Simulation summary

Task: estimate the LDA result for Co$_{4}$Mn$_{2}$SiGe in P4/nmm (2:2 superlattice).
Answer: calculated band gap 0.00 eV

Q: What does r²SCAN give for SnZnCo in Amm2?
A: The calculated band gap is 0.00 eV.

Task: estimate the r²SCAN result for InGaBiAs in P-4m2 (2 + 2 superlattice).
Answer: calculated band gap 0.00 eV

Q: What does HSE06 give for Co$_{3}$Fe$_{3}$Pd$_{2}$Pt$_{2}$ in Pmn2$_{1}$ (2:2 superlattice)?
A: The calculated band gap is 0.00 eV.

Q: What does sX-LDA give for AlSb in P42/mnm?
A: The calculated band gap is 1.00 eV.
As measured, AlSb (phase not stated) has a band gap of 1.65 eV (77 K, indirect).

Task: estimate the TM result for CuIrTi$_{4}$ in P4/mmm.
Answer: calculated band gap 0.00 eV

Task: estimate the AM05 result for PtPdSi in P4/nmm (1:1 superlattice).
Answer: calculated band gap 0.00 eV

Q: What does HSE06 give for Pb2SeS in P4/nmm (2 + 2 superlattice)?
A: The calculated band gap is 0.80 eV.
As measured, PbS0.5Se0.5 (alloy, Fm-3m) has a band gap of 0.33 eV (300 K).

Q: What does r2SCAN+D3(BJ) give for WMoAs2Br2 in P3m1?
A: The calculated band gap is 0.65 eV.

Task: estimate the r²SCAN result for delafossite silver aluminum oxide in R$\bar{3}$m.
Answer: calculated band gap 1.86 eV
When it is measured, the optical gap is 3.6 eV (powder, diffuse reflectance).

Task: estimate the HSE06 result for Sn$_{2}$Sb$_{2}$O$_{4}$ICl in Amm2.
Answer: calculated band gap 2.48 eV

Task: estimate the r²SCAN result for niobium arsenide in I4$_{1}$md.
Answer: calculated band gap 0.00 eV
As measured, it has a band gap of 0 eV (metallic, no gap).

Task: estimate the HSE06 result for Mo2RuPtSi2 in Pmc21, #26 (1 + 1 superlattice).
Answer: calculated band gap 0.00 eV

Task: estimate the MVS result for MnMgSe$_{2}$ in P4/mmm (3:3 superlattice) (remark: not the ground state).
Answer: calculated band gap 0.38 eV

Q: What does HSE06 give for PtGeTe in P2$_{1}$3?
A: The calculated band gap is 0.54 eV.

Task: estimate the PBEsol+DMFT result for VTiN$_{2}$ in P$\bar{3}$m1 (3:3 superlattice).
Answer: calculated band gap 0.00 eV